Computed values

Compound, Space group, System, Functional, Remark, Result, observed
CdPd9Mn2, "P4/mmm, No. 123", -, r2SCAN, -, volume 15.2 Å^3/atom, -
Os5Ru4Ti7Sb4, "R3m, No. 160", -, r2SCAN, -, volume 16.2 Å^3/atom, -
Sc2Ti3IrO12, P321, -, r²SCAN+U, -, D_calc 5.17 g/cm^3; signed distance to the hull of all other phases (positive above) 29 meV atom⁻¹, -
Co6TaTi, "Fm-3m, No. 225", -, PBEsol, -, volume 11.3 Å^3/atom, -
cubic Laves phase Fe2Hf, -, -, r2SCAN, -, volume 14.5 Å^3/atom, -
Fe2O3, C2/m, -, r²SCAN+U, -, max. atomic moment 3.96 μ_B; μ0M 0.53 T; energy by which FM order is favored over the best competing order -271 meV per magnetic atom, "Fe2O3 (α, R-3c): ordered moment 4.9 μB (for Fe, 4.2 K); Fe2O3 (γ, maghemite, spinel, Fd-3m): saturation magnetisation 0.503 T (298 K, approximate, bulk value)"
CoZnAg2S3, "Cc, No. 9", -, r²SCAN+rVV10, -, volume 19.3 Å^3/atom, -
TaNiSn, F-43m, "(110) surface, no spin", r2SCAN, -, surface energy per unit area 1.46 J m⁻², -
CuB2O4, I-42d, -, r²SCAN+U, -, calculated bandgap 2.06 eV, "optical gap 4.0 eV (roughly, the edge of charge-transfer absorption, at an unstated temperature)"
VMnSrO5, "C2/c, No. 15", -, r²SCAN+U, -, altermagnetic (AM) stabilisation energy ΔE = min(E_non-AM) − min(EAM) -1.9 meV per magnetic atom, -
Au2(O2)F6, P-1, -, r²SCAN+rVV10, -, volume 13.9 Å^3/atom, -
Gd2Sr2O5, "R-3m, No. 166", -, r2SCAN, -, max. atomic moment 6.83 μ_B; μ0M 0.00 T; energy by which FM order is favored over the best competing order -4 meV per magnetic atom, -
VIrBi2Te6, "Pmn2_1, No. 31", -, r²SCAN+rVV10, the magnetic order is undecided, max. atomic moment 2.03 μ_B; μ0M 0.08 T; abs((N_↑ − N_↓)/(N_↑ + N_↓)) at EF 56 %; energy by which FM order is favored over the best competing order 3 meV per magnetic atom, -
ZnGa2SiAs4, I-4, -, DD-RSH-CAM with spin-orbit coupling, -, calculated DD-RSH-CAM Eg(min. direct) − Eg(fundamental) 0.05 eV, -
Fe3PtAl3Si, R3, "double counting: fixed, bands: pbesol, kelvin: 600", "PBEsol+DMFT at 600 K with a fixed double counting, paramagnetic", -, DMFT gap in the paramagnetic phase 0.0 eV; m*/m_band (DMFT) 2.14; Sommerfeld coefficient γ per formula unit from DMFT 53.0 mJ/(mol K²); largest PM-state long-lived site magnetic moment along one axis calculated with DMFT 0.89 μ_B; maximum instantaneous local moment along a single axis (DMFT) 1.87 μ_B, -
RuYLa2O6, "P2_1/c, No. 14", -, r2SCAN, the magnetic order is undecided, max. atomic moment 0.66 μ_B; μ0M 0.08 T; energy by which FM order is favored over the best competing order 0.0 meV per magnetic atom, -
V2Zn2O7, "P-1, No. 2", -, r2SCAN, -, formation energy -2.20 eV/atom, -
MnWN2, P63/mmc, -, r2SCAN, -, max. atomic moment 3.99 μ_B; μ0M 0.00 T; energy by which FM order is favored over the best competing order -151 meV per magnetic atom, -
MnSrN2, "P2_1, No. 4", -, HSE06, -, calculated minimum vertical gap between the valence and conduction bands 1.08 eV, -
WRu2O6, "P2_1/c, No. 14", -, r²SCAN+U, -, volume 11.0 Å^3/atom, -
AlGa2B3, "P6_3/mmc, No. 194", -, r2SCAN, -, volume 11.5 Å^3/atom, -
RuLaSiO5, "P2_1, No. 4", -, r2SCAN, -, calculated minimum vertical gap between the valence and conduction bands 0.60 eV, -
HfMnN2, "I4_1/amd, No. 141", -, r²SCAN+U, -, volume 11.6 Å^3/atom, -
Ti6Mn9Ga2Si, P6322, -, PBEsol, -, shear modulus 99 GPa; modulus of elasticity 256 GPa, -